Calculated properties

Calculations on Ga3BNSb3 in Amm2, orthorhombic with N12-SX yield a calculated Eg of 0.0 eV. With LC-ωPBE+SOC, we obtain for Al5In2Sb4As3 in R3m, rhombohedral (under 3 GPa) a calculated Eg of 5.4 eV. Calculations on Al4In2N3Sb3 in P3m1, trigonal with r²SCAN+SOC yield a calculated Eg of 0.0 eV. Calculations on LaTa2Ru3 in P4/mmm with HISS yield a calculated Eg of 0.0 eV. Calculations on InCuZr6 in Pm-3, cubic with HSE12 yield a calculated Eg of 0.0 eV. With LDA, we obtain for MgCaGe in P4/nmm, tetragonal a calculated Eg of 0.0 eV. Calculations on Ga2Al2As3Sb in R3m with HSE06 yield a calculated Eg of 0.7 eV. Calculations on ZnMg4O5 in R-3m, rhombohedral (+1.6% biaxial strain in (0001), no Poisson relaxation) with r²SCANh yield a calculated Eg of 4.9 eV. With HSE06, we obtain for anti-CdI2-type Ti2O (strained +4.5% in shear between [11-20] and [1-100]) a calculated Eg of 0.0 eV. With DD-r²SCANH, we obtain for MgZnSe2 in R3m a calculated Eg of 3.3 eV. Calculations on AlCdIr2 in P4/mmm, tetragonal with WC yield a calculated Eg of 0.0 eV. Calculations on Mg2Pd3Zn in P4/mmm with MS-B86bl yield a calculated Eg of 0.0 eV. Calculations on Mg2Cd2S3Te in R3m, rhombohedral with GW (G0W0 from r²SCAN) yield a calculated Eg of 1.5 eV. Calculations on MoRu2Ni in P4/mmm with HSE06 yield a calculated Eg of 0.0 eV. With PBEsol, we obtain for ZnCdI4 in P2221 a calculated Eg of 2.5 eV. Calculations on RuNbTa2 in P4/mmm, tetragonal (-2.25% biaxial strain in (100), no Poisson relaxation) with SCAN yield a calculated Eg of 0.0 eV. Calculations on Mg3CaAs2N6 in P1, triclinic with HLE17 yield a calculated Eg of 3.1 eV. Measurements on unstrained Co2MnSi (full-Heusler, Fm-3m) find a band gap of 0 eV (metallic, no gap). Calculations on Heusler Co2MnSi in Fm-3m, cubic (+1.5% (110) biaxial strain) with PBEsol+DMFT yield a calculated Eg of 0.0 eV. With AM05, we obtain for Al2CO in P-4m2 a calculated Eg of 0.9 eV. Calculations on ZnTi2La in P4mm, tetragonal with HSE03+SOC yield a calculated Eg of 0.0 eV. Calculations on Cd2Zn3Se5 in R3m (on the lattice of Cd2Zn3S5) with HSE06 yield a calculated Eg of 2.1 eV. Experimentally, Si0.5Ge0.5 (alloy, amorphous) has an optical gap of 1.45 eV (film, hydrogenated a-Si,Ge:H, about 50 at.% Ge, glow discharge, Tauc plot). Calculations on SiGe in P2_1, monoclinic (-3% uniaxial deformation along [100]) with DD-r²SCANH yield a calculated Eg of 1.1 eV. Calculations on Co2LuGe2 in I4/mmm, tetragonal (-3% uniaxial deformation along [001]) with HISS yield a calculated Eg of 0.0 eV. With HSE06, we obtain for SrRbAs in P4/nmm, tetragonal a calculated Eg of 1.5 eV. Calculations on SrCs2Cl4 in I4/mmm, tetragonal with PBE0 yield a calculated Eg of 6.9 eV. With LDA, we obtain for AuAgPt2Zr8 in I4/mmm, tetragonal (-2.4% biaxial strain in (100), no Poisson relaxation) a calculated Eg of 0.0 eV. With optB86b-vdW, we obtain for GeSi10C in P3m1, trigonal a calculated Eg of 0.0 eV. Calculations on BeHF in I2_12_12_1, orthorhombic (-3% (100) biaxial strain) with MS1 yield a calculated Eg of 7.3 eV. Experiment gives unstrained MgO (Fm-3m) a band gap of 7.8 eV (direct). Calculations on MgO in R3m, rhombohedral (constrained to the ZnO lattice) with optB86b-vdW yield a calculated Eg of 3.6 eV. Calculations on Ti2GaGe3 in Amm2 with HSEsol yield a calculated Eg of 0.0 eV. As measured, Y2SrO4 (Pnma) has a band gap of 6.1 eV (vacuum-ultraviolet reflectance). With HSE12s, we obtain for CaFe2O4-type Y2SrO4 a calculated Eg of 5.6 eV. Calculations on Al4SnSiS2 in I-4 with HSE06 yield a calculated Eg of 1.3 eV.